First-principles data

According to r2SCAN, BaCu2Li (R3m, #160) has a volume per atom of 23.1 Å³/atom.

At the DD-r2SCANH level, Al2Ga3InSb6 (Pmm2, #25) shows a theoretical bandgap energy of 0.84 eV.

According to r2SCAN, paramontroseite O2V (-1.2% biaxial strain parallel to (010)) has a lowest zone-center optical phonon frequency (negative if imaginary) of 10.10 cm⁻¹.

Measurements on Mo2N (I41/amd) at ambient pressure find a volume of 11.76 Å³/atom (diffraction). At the r2SCAN level, Mo2N (R-3m, #166) (under an applied pressure of 4 GPa) shows a volume per atom of 11.8 Å³/atom.

According to mBEEF, CaSrTe2 (P4/mmm, #123) has a volume per atom of 35.9 Å³/atom.

According to SevenNet-0 (machine-learned potential), Au2Ga2LaZn (P-3m1, #164) has an elastic constant C11 of 117.6 GPa, an elastic constant C12 of 91.31 GPa, an elastic constant C13 of 64.25 GPa, an elastic constant C33 of 94.00 GPa and an elastic constant C44 of -17.54 GPa.

At the PBEsol level, ScZrRuIr (F-43m) (remark: doubtful) shows an average Fermi velocity of 3.574 10⁵ m/s.

According to GLLB-SC, cubic perovskite CsHgF3 (Pm-3m) (remark: doubtful) has a directionally averaged hole effective mass (harmonic mean) of 0.686 mₑ.

At the HISS level, TaAu4 (C2/m) shows a volume per atom of 17.1 Å³/atom.

At the HSE12s level, AgCoP (F-43m) shows a volume per atom of 16.6 Å³/atom.

At the SevenNet-l3i5 (machine-learned potential) level, CsSrCO3F (P-6m2) (remark: without LO-TO splitting) shows an ω_max(Γ) of 1396 cm⁻¹.

According to HSE06, AlLuO7Si2 (C2, #5) has a theoretical bandgap energy of 6.72 eV.

According to r2SCAN, AlGa3P2Sb2 (Cmm2, #35) (ε_[001] = +1.5%, uniaxial) has a volume per atom of 24.5 Å³/atom.

According to MACE-MPA-0 (machine-learned potential), BNiRh2Sc (P4/mmm, #123) (biaxially strained by +3% in the (110) plane, cell otherwise fixed) (remark: without LO-TO splitting) has an ω_max(Γ) of 468 cm⁻¹.

According to HSE06, C2NbTi (R-3m, #166) has a theoretical bandgap energy of 0.00 eV.

At the OFR2 level, Ni2W (Immm, #71) shows a DOS within ~0.2 eV of EF of 0.598 states/eV per atom and an average Fermi velocity of 4.156 10⁵ m/s.